First-principles data

With DFT-r2SCAN, we obtain for Ga2PAs (space group #8) ((010) biaxial strain, ε = +2%) a lattice constant a of 13.29 Å, a lattice constant b of 3.894 Å, a lattice constant c of 6.943 Å, a density of 4.606 g/cm³, a mean distance to the nearest neighbour of 2.408 Å and a shortest distance from As to its first shell of neighbours of 2.448 Å.

Calculations on CuPt (space group Pmma) with DFT-PBEsol yield a lattice constant a of 4.336 Å, a lattice constant b of 2.759 Å, a lattice constant c of 4.431 Å, a density of 16.20 g/cm³ and a mean distance to the nearest neighbour of 2.589 Å. Experimentally, CuPt (hongshiite, R-3m) has a density of 15.63 g/cm³.

With DFT-HSE06, we obtain for Cu4ZnCdSn2S8 (space group #5) ((001) biaxial strain, ε = +1%) a lattice constant a of 7.849 Å, a lattice constant b of 11.15 Å, a lattice constant c of 7.725 Å, a density of 4.548 g/cm³, a mean distance to the nearest neighbour of 2.367 Å and a shortest distance from Sn to its first shell of neighbours of 2.414 Å.

With DFT-r2SCAN, we obtain for HfAu5Zn4 (space group P4/mmm) (-1% biaxial strain in the (001) plane) a lattice constant a of 3.113 Å, a lattice constant c of 16.76 Å, a density of 14.57 g/cm³, a mean distance to the nearest neighbour of 2.749 Å, a shortest distance from Zn to its first shell of neighbours of 2.728 Å and a longest distance from Zn to its first shell of neighbours of 2.742 Å.

Calculations on BeHgC2N4 (space group #21) with DFT-r2SCAN yield a lattice constant a of 4.745 Å, a lattice constant b of 8.936 Å, a lattice constant c of 4.946 Å, a density of 4.587 g/cm³ and a mean distance to the nearest neighbour of 1.421 Å.

With DFT-r2SCAN, we obtain for intermetallic RuAl3 (space group #194) ((11-20) biaxial strain, ε = -1%) a lattice constant a of 4.181 Å, a lattice constant c of 7.868 Å, a density of 5.035 g/cm³, a mean distance to the nearest neighbour of 2.500 Å, a shortest distance from Ru to its first shell of neighbours of 2.414 Å and a longest distance from Ru to its first shell of neighbours of 2.786 Å.

Calculations on Pt3In (space group I4/mmm) (+2.4% uniaxial strain along [110]) with DFT-r2SCAN yield a lattice constant a of 4.127 Å, a lattice constant c of 7.699 Å, a density of 17.73 g/cm³, a mean distance to the nearest neighbour of 2.822 Å, a shortest distance from In to its first shell of neighbours of 2.822 Å and a longest distance from In to its first shell of neighbours of 2.955 Å. As measured, unstrained Pt3In (yixunite, Pm-3m) has a density of 18.33 g/cm³.

Calculations on PdTeSe (space group #164) with r²SCAN+D3(BJ) yield a lattice constant a of 3.913 Å, a lattice constant c of 19.87 Å, a density of 7.891 g/cm³ and a mean distance to the nearest neighbour of 2.613 Å.

With DFT-HSE06, we obtain for La2YScO6 (space group P21/c) (-0.8% biaxial strain in the (001) plane) a lattice constant a of 5.711 Å, a lattice constant b of 5.896 Å, a lattice constant c of 10.10 Å, a density of 5.979 g/cm³, a mean distance to the nearest neighbour of 2.174 Å and a shortest distance from Y to its first shell of neighbours of 2.218 Å.

With DFT-HSE06, we obtain for Zn2SiO4-II (external pressure of 7.5 GPa) a lattice constant a of 6.930 Å, a lattice constant c of 6.394 Å, a density of 4.820 g/cm³, a mean distance to the nearest neighbour of 1.716 Å, a shortest distance from Zn to its first shell of neighbours of 1.944 Å and a longest distance from Zn to its first shell of neighbours of 1.945 Å. Experimentally, Zn2SiO4 (I-42d) at ambient pressure has a = 7.007, c = 6.464 Å (diffraction structure refinement). Experimentally, Zn2SiO4 (willemite, R-3) at ambient pressure has a density of 4 g/cm³.

With r²SCAN+rVV10, we obtain for PbBi2Te2Se2 (space group #10) (ε_[100] = +3%, uniaxial) a lattice constant a of 7.669 Å, a lattice constant b of 4.297 Å, a lattice constant c of 14.03 Å, a density of 7.593 g/cm³, a mean distance to the nearest neighbour of 3.021 Å and a shortest distance from Se to its first shell of neighbours of 2.889 Å.

With DFT-PBEsol, we obtain for keatite (SiO2) (space group P43212) (-0.75% uniaxial strain along [001]) a lattice constant a of 7.545 Å, a lattice constant c of 9.025 Å, a density of 2.330 g/cm³, a mean distance to the nearest neighbour of 1.615 Å, a shortest distance from O to its first shell of neighbours of 1.612 Å and a longest distance from O to its first shell of neighbours of 1.622 Å. Measurements on unstrained SiO2 (keatite, tetragonal, P41212) find a = 7.456, c = 8.604 Å. Measurements on unstrained SiO2 (phase not stated) find a density of 2.65 g/cm³ (crystalline).

Calculations on Zr2Nb2Ta4SiGe3 (space group #107) (ε_[001] = +1.6%, uniaxial) with DFT-r2SCAN yield a lattice constant a of 5.354 Å, a lattice constant c of 15.03 Å, a density of 10.32 g/cm³, a mean distance to the nearest neighbour of 2.725 Å, a shortest distance from Ge to its first shell of neighbours of 2.744 Å and a longest distance from Ge to its first shell of neighbours of 2.811 Å.

Calculations on Pb4SnS3Se2 (space group I4/mmm) (+3.6% biaxial strain in the (110) plane) with DFT-r2SCAN yield a lattice constant a of 4.332 Å, a lattice constant c of 31.22 Å, a density of 6.817 g/cm³, a mean distance to the nearest neighbour of 2.949 Å, a shortest distance from Sn to its first shell of neighbours of 2.998 Å and a longest distance from Sn to its first shell of neighbours of 3.127 Å.

Calculations on the titanium oxide Ti4O5 (space group #87) (ε_[001] = +2%, uniaxial) with DFT-r2SCAN yield a lattice constant a of 6.571 Å, a lattice constant c of 4.226 Å, a density of 4.941 g/cm³, a mean distance to the nearest neighbour of 2.030 Å, a shortest distance from O to its first shell of neighbours of 2.000 Å and a longest distance from O to its first shell of neighbours of 2.125 Å. Measurements on unstrained TiO1.25 (I4/m) find a = 6.594 Å (ordered tetragonal superstructure, long annealed at 700 and 400 C).

With DFT-r2SCAN, we obtain for Lu (space group #194) a lattice constant a of 3.505 Å, a lattice constant c of 5.451 Å, a density of 10.02 g/cm³, a mean distance to the nearest neighbour of 3.394 Å, a shortest distance from Lu to its first shell of neighbours of 3.394 Å and a longest distance from Lu to its first shell of neighbours of 3.505 Å. In the lab, it shows a = 3.5, c = 5.55 Å (hcp, 298 K) and a density of 9.84 g/cm³ (α, hcp, 293 K).

With r²SCAN+rVV10, we obtain for Hf4ZrSe5Te5 (space group #156) a lattice constant a of 3.863 Å, a lattice constant c of 32.61 Å, a density of 7.244 g/cm³ and a mean distance to the nearest neighbour of 2.758 Å.

With DFT-r2SCAN, we obtain for the zirconium iridium silicide ZrIrSi (space group #62) a lattice constant a of 6.568 Å, a lattice constant b of 3.962 Å, a lattice constant c of 7.395 Å, a density of 10.75 g/cm³ and a mean distance to the nearest neighbour of 2.566 Å. As measured, it has a = 6.557, b = 3.942, c = 7.413 Å (orthorhombic Co2Si-type, Pnma setting, powder X-ray diffraction, on the paper's own axes).

Calculations on the hafnium molybdenum tungsten oxide Hf2MoWO10 (space group #6) ((001) biaxial strain, ε = +1%) with DFT-r2SCAN yield a lattice constant a of 6.497 Å, a lattice constant b of 3.801 Å, a lattice constant c of 7.383 Å, a density of 7.258 g/cm³, a mean distance to the nearest neighbour of 1.886 Å and a shortest distance from O to its first shell of neighbours of 1.704 Å.

Calculations on the platinum sulfide Pt3S4 (space group #166) (external pressure of 1 GPa) with DFT-r2SCAN yield a lattice constant a of 3.583 Å, a lattice constant c of 34.12 Å, a density of 9.369 g/cm³, a mean distance to the nearest neighbour of 2.347 Å and a mean distance from the S site to its 3 nearest neighbours of 2.353 Å.

With DFT-r2SCAN, we obtain for the magnesium mercury zinc telluride Mg2Hg3Zn2Te7 (space group #160) a lattice constant a of 4.529 Å, a lattice constant c of 78.01 Å, a density of 6.020 g/cm³, a mean distance to the nearest neighbour of 2.751 Å, a shortest distance from Zn to its first shell of neighbours of 2.660 Å and a longest distance from Zn to its first shell of neighbours of 2.729 Å.

Calculations on TeSe (space group #1) (ε_[100] = +0.5%, uniaxial) with HSE06+D3 yield a lattice constant a of 4.458 Å, a lattice constant b of 4.518 Å, a lattice constant c of 10.69 Å, a density of 5.429 g/cm³, a mean distance to the nearest neighbour of 2.507 Å and a shortest distance from Se to its first shell of neighbours of 2.376 Å.

With DFT-r2SCAN, we obtain for intermetallic CaCuBi (space group #129) a lattice constant a of 4.578 Å, a lattice constant c of 6.975 Å, a density of 7.102 g/cm³ and a mean distance to the nearest neighbour of 2.894 Å.

With DFT-HSE06, we obtain for InGaB4As6 (space group #8) a lattice constant a of 6.324 Å, a lattice constant b of 10.85 Å, a lattice constant c of 6.322 Å, a density of 5.556 g/cm³, a mean distance to the nearest neighbour of 2.150 Å and a β of the conventional cell of 111.1 °.